At the PBEsol+D3 level, Ca2Bi2AlBO8 (Cm) shows a V/N of 12.8 A^3/atom.

According to r2SCAN+SOC, VMo4 (R-3m) has a V/N of 15.1 A^3/atom.

According to DFT-HSE06, SrMn2H6 (P6/mmm) has a V/N of 10.6 A^3/atom.

According to DFT-HSE06, YNi4Ge (Cmmm) has a V/N of 13.8 A^3/atom.

According to DFT (LDA), ScPd2Mg2 (P-3m1) has a V/N of 18.5 A^3/atom.

At the DFT-r2SCAN level, Zr6Cr3Ir2Pd (Cmmm) shows a V/N of 17.7 A^3/atom.

At the DFT-r2SCAN level, GaAl2P3 (Imm2) (+1% biaxial strain in the (001) plane) shows a V/N of 20.6 A^3/atom.

At the DFT-r2SCAN level, TaNiSb (P63/mmc) shows a V/N of 16.2 A^3/atom.

At the DFT-HSE06 level, LiFeO3 (R-3) shows a V/N of 9.3 A^3/atom.

At the DFT (LDA) level, GaAl3PSb3 (R3m) shows a V/N of 26.2 A^3/atom.

According to PET-OMAD-S (machine-learned potential), Ca6S5Se (C2/m) (at a pressure of 8 GPa) has a V/N of 20.4 A^3/atom.

According to PET-OMAD-S (machine-learned potential), CaTi2O4-type MgAl2O4 (+2.25% uniaxial deformation along [100]) has a V/N of 8.7 A^3/atom. When unstrained MgAl2O4 (Fd-3m) is measured, the volume is 9.87 Å³/atom (diffraction).

At the DFT-PBEsol level, InSbO3 (R3m) shows a V/N of 15.7 A^3/atom.

According to DFT-PBEsol, rutile VO2 has a V/N of 9.6 A^3/atom. In experiments on it, the volume is 9.77 Å³/atom (diffraction).

At the DFT-HSE06 level, Mg6HgS6Se (R3m) shows a V/N of 23.7 A^3/atom.

At the MACE-MPA-0 (machine-learned potential) level, Mn2FeNi (Pmm2) (at 4 GPa) shows a V/N of 10.7 A^3/atom.

According to HISS+SOC, Ta6CN2 (P-31m) has a V/N of 13.2 A^3/atom.

According to AM05, La2S2Se (Immm) has a V/N of 32.8 A^3/atom.

At the DFT-PBEsol level, NaRbBi2S4 (C2) shows a V/N of 28.0 A^3/atom.

At the DFT (LDA) level, K2Na2MgZn3P4 (Fmm2) (+2% uniaxial deformation along [100]) shows a V/N of 20.3 A^3/atom.

At the DFT-PBEsol level, BeZn3Te4 (P-43m) ((001) in-plane biaxial strain of +1.5%) shows a V/N of 26.8 A^3/atom.

According to DFT-HSE06, CaPtZnAl2 (I4mm) has a V/N of 19.5 A^3/atom.

At the DFT-HSE06 level, CaAu2AgZn2 (P-3m1) shows a V/N of 19.6 A^3/atom.

According to PET-OMat-S (machine-learned potential), Nb2Co (I4/mmm) has a V/N of 15.7 A^3/atom.

At the DFT-HSE06 level, Sc2AgGa3 (Pmm2) shows a V/N of 18.2 A^3/atom.

At the DFT-PBEsol level, TiNb3B4 (Cm) shows a V/N of 11.0 A^3/atom.

At the DFT-r2SCAN level, MgPd2Al (Fm-3m) shows a V/N of 14.8 A^3/atom.

At the WC level, half-Heusler MgCuSb shows a V/N of 20.0 A^3/atom. In the lab, it shows a volume of 19.55 Å³/atom (diffraction).

According to DFT-r2SCAN, Zr6Ta3Ir2Rh (Cmmm) ((100) in-plane biaxial strain of +2.25%) has a V/N of 19.4 A^3/atom.

At the DFT-PBEsol level, Zr4NbV3W4 (P2/m) shows a V/N of 17.5 A^3/atom.

At the DFT-PBEsol level, wurtzite CdS (P63mc) (-2% uniaxial strain along [11-20]) shows a V/N of 24.7 A^3/atom. Experiment gives unstrained CdS (P63mc) a volume of 25.12 Å³/atom (diffraction).

According to DFT-PBEsol, YNiMnZn (R3m) has a V/N of 17.2 A^3/atom.